DFT results

Q: What does PBE+U give for MgMnSiO4 (Pnma)?
A: The heat of formation is -2.92 eV per atom.

Task: estimate the MACE-MPA-0 (machine-learned potential) result for InGaAlN3 (Cm).
Answer: heat of formation -0.63 eV per atom

Q: What does SCAN give for ordered SnZr₀.₅Ti₀.₅O₃ (P4/mmm, tetragonal) (remark: doubtful: it includes the strain energy of another functional's geometry)?
A: The heat of formation is -2.46 eV per atom.

Q: What does DFT-PBEsol give for Sr2SnRuO6 (P4/mmm) (remark: doubtful: it includes the strain energy of another functional's geometry)?
A: The heat of formation is -2.05 eV per atom.

Q: What does PW91 give for Fe4AsP (P4mm) (remark: doubtful: it includes the strain energy of another functional's geometry)?
A: The heat of formation is -0.21 eV per atom.

Q: What does PBE+D3(BJ) give for ordered In₀.₅Ga₀.₅Te (P6̄m2, hexagonal)?
A: The heat of formation is -0.28 eV per atom.

Task: estimate the DFT-PBE result for PbGe₂Te₃ (P3̄m1, trigonal).
Answer: heat of formation -0.17 eV per atom

Q: What does DFT-PBE give for ordered TiTa₀.₅Nb₀.₅Ru₂ (P4/mmm, tetragonal)?
A: The heat of formation is -0.50 eV per atom.

Q: What does PET-OMat-S (machine-learned potential) give for TiPtS₂Se₂ (P3m1, trigonal) (remark: doubtful: it includes the strain energy of another functional's geometry)?
A: The heat of formation is -0.78 eV per atom.

Task: estimate the DFT-PBEsol result for HfSnO₄ (Cmmm, orthorhombic).
Answer: heat of formation -2.70 eV per atom

Q: What does PET-OMAD-S (machine-learned potential) give for ZrI₅ (Cmcm, orthorhombic) (remark: doubtful: it includes the strain energy of another functional's geometry)?
A: The heat of formation is -0.81 eV per atom.

Q: What does DFT (r2SCAN) give for TiTaO₄ (Cmmm, orthorhombic) (remark: doubtful: it includes the strain energy of another functional's geometry)?
A: The heat of formation is -3.12 eV per atom.

Q: What does DFT (r2SCAN) give for TaWMo2N4 (Pmm2)?
A: The heat of formation is -0.59 eV per atom.

Q: What does PW91 give for Ba2CuSe3 (P-6) (remark: doubtful: it includes the strain energy of another functional's geometry)?
A: The heat of formation is -1.13 eV per atom.

Task: estimate the r²SCAN+rVV10 result for ordered PtReSe₃.₅Te₀.₅ (Pm, monoclinic) (remark: doubtful: it includes the strain energy of another functional's geometry).
Answer: heat of formation -0.02 eV per atom

Task: estimate the r²SCAN+D3(BJ) result for ordered Ba₀.₅Sr₀.₅BiSb (Cm, monoclinic) (remark: doubtful: it includes the strain energy of another functional's geometry).
Answer: heat of formation -0.67 eV per atom

Task: estimate the revPBE result for Mo2PtNiSi4 (Pm) (remark: doubtful: it includes the strain energy of another functional's geometry).
Answer: heat of formation -0.35 eV per atom

Task: estimate the SevenNet-l3i5 (machine-learned potential) result for tin telluride (SnTe) (P6₃/mmc, hexagonal) (remark: doubtful: it includes the strain energy of another functional's geometry).
Answer: heat of formation -0.24 eV per atom
Measurements on SnTe (Fm-3m) find a formation enthalpy of -60.7 kJ/mol (298 K).

Q: What does DFT (LDA) give for RuCuGa4 (Pmmm)?
A: The heat of formation is -0.15 eV per atom.

Q: What does PET-OMAD-S (machine-learned potential) give for Hf₃TaTi₂N₆ (C2/m, monoclinic)?
A: The heat of formation is -1.80 eV per atom.

Task: estimate the DFT (r2SCAN) result for CoIr₂Si₆ (I4/mmm, tetragonal) (remark: doubtful: it includes the strain energy of another functional's geometry).
Answer: heat of formation -0.48 eV per atom

Q: What does SevenNet-l3i5 (machine-learned potential) give for ordered Sr₀.₅Ca₀.₅HfO₃ (Fm3̄m, cubic)?
A: The heat of formation is -3.31 eV per atom.

Task: estimate the PET-OMAD-S+D3(BJ) (machine-learned potential) result for Bi6Te5Se (P3m1).
Answer: heat of formation -0.22 eV per atom

Q: What does PET-OMat-S (machine-learned potential) give for PdNi₃ (Cmmm, orthorhombic)?
A: The heat of formation is 0.05 eV per atom.

Task: estimate the AM05 result for delta-hafnium nitride.
Answer: heat of formation -1.84 eV per atom
When it is measured, the formation enthalpy is -374 kJ/mol (298 K).

Q: What does DFT-PBE give for beta-Si3N4 (P63/m) (remark: doubtful: it includes the strain energy of another functional's geometry)?
A: The heat of formation is -1.00 eV per atom.
As measured, Si3N4 (P63/m) has a formation enthalpy of -828 kJ/mol (powder, 298.15 K, fluorine combustion calorimetry).

Task: estimate the MACE-MPA-0 (machine-learned potential) result for Cu₄SnP₁₀ (R3m, rhombohedral).
Answer: heat of formation -0.14 eV per atom

Task: estimate the DFT-PBE result for DyFe4Al8 (I4/mmm).
Answer: heat of formation -0.43 eV per atom

Task: estimate the DFT-PBE result for ScIn2AlO6 (R3).
Answer: heat of formation -2.37 eV per atom

Q: What does DFT (LDA) give for Sc3InN4 (P21/m) (remark: doubtful: it includes the strain energy of another functional's geometry)?
A: The heat of formation is -1.70 eV per atom.

Q: What does optB86b-vdW give for In₃N₂P (P3m1, trigonal) (remark: doubtful: it includes the strain energy of another functional's geometry)?
A: The heat of formation is 0.05 eV per atom.

Task: estimate the DFT-PBE result for zinc chromite (ZnCr₂O₄) (I4₁/amd, tetragonal).
Answer: heat of formation -1.97 eV per atom
In experiments on ZnCr2O4 (Fd-3m), the formation enthalpy is -1554 kJ/mol (298 K).